{"formula": "WC-type NbN", "case": "neutral vacancy on the Nb sublattice (V_Nb), (0001) biaxial strain ε = -0.5%, 36-atom cell, Nb-rich limit", "xc": "DFT (r2SCAN)", "ΔEf [eV]": 3.77}
{"formula": "GaPb3", "sg": "P63/mmc", "xc": "DFT (PBE)", "N(E) within ~0.4 eV of EF [states/eV per atom]": 0.560}
{"formula": "InS", "sg": "#194", "case": "sheet, N = 3 layers", "xc": "r2SCAN+rVV10", "valence band maximum below the vacuum level [eV]": 6.24}
{"formula": "ordered In₀.₂₅Ga₀.₇₅P₀.₅As₀.₅", "sg": "#25", "case": "neutral vacancy on the P sublattice (V_P) (next to 2 Ga and 2 In), +1% biaxial strain in the (001) plane ({001} in the parent tetragonal cell), 32-atom supercell, referenced to the pure elements", "xc": "MACE-MPA-0 (machine-learned potential)", "ΔEf [eV]": 2.07}
{"formula": "AlIn7Ga4Te2Se10", "case": "sheet", "xc": "DFT (PBE)", "remark": "doubtful: it includes the strain energy of another functional's geometry", "mixing enthalpy ΔH_mix with respect to In₄Ga₂TeSe₅ and Al₄Ga₂TeSe₅ in the same 2D structure [meV/atom]": -0.360}
{"formula": "Zn₃S₂Se", "sg": "#8", "case": "neutral interstitial Zn (Znᵢ), +1.2% biaxial strain in the (112̄0) plane (cubic {110}), 24-atom supercell, referenced to the pure elements", "xc": "DFT (PBE)", "ΔEf [eV]": 2.94}
{"formula": "Ga₃Co", "sg": "#136", "experiment": "volume 15.33 Å³/atom (diffraction)", "xc": "DFT (PBEsol)", "atomic volume [A^3/atom]": 15.3}
{"formula": "(112̄0) MoN surface", "sg": "#194", "case": "thickness t = 7.2 Å", "xc": "DFT (PBE)", "mean nearest-neighbour (NN) spacing [Å]": 2.101, "slab thickness between the outermost nuclei [Å]": 5.606, "shortest interatomic distance [Å]": 2.046}